Calculated properties

[DFT (PBEsol)] CrMnAs2 (Pnnm, orthorhombic): cell volume per atom = 15.0 Å3/atom
[CHGNet 0.3.0 (machine-learned potential)] CaPbTi2O6 (P4/mmm, tetragonal), at p = 4 GPa: cell volume per atom = 11.9 Å3/atom
[DFT (PBE)] calcium trisulfide (Pmm2, orthorhombic) (remark: doubtful: the k-mesh, or the interpolation on it, may be too coarse): cell volume per atom = 22.2 Å3/atom
[DFT (PBEsol)] AlBN2 (R3m, rhombohedral), +2% (0001) biaxial strain: cell volume per atom = 8.5 Å3/atom
[PET-OMat-S (machine-learned potential)] ordered Zr0.5Ti0.5O2 (P2/c, monoclinic): cell volume per atom = 13.2 Å3/atom
[PET-OMAD-S (machine-learned potential)] chalcopyrite ZnSiAs2 (I-42d): cell volume per atom = 21.4 Å3/atom
[DFT (PBEsol)] lithium manganese(III) oxide (Fddd, orthorhombic), -0.75% (001) biaxial strain: cell volume per atom = 9.0 Å3/atom; vs expt.: unstrained LiMnO2 (Pmmn): volume = 9.17 Å³/atom (diffraction)
[PET-OMat-S (machine-learned potential)] germanium monosulfide (R3m, rhombohedral), -0.75% (0001) biaxial strain (remark: doubtful: it relaxed to a cell whose proportions differ from the given one's by over 8%): cell volume per atom = 21.1 Å3/atom; vs expt.: unstrained GeS (Pnma): volume = 20.48 Å³/atom (diffraction)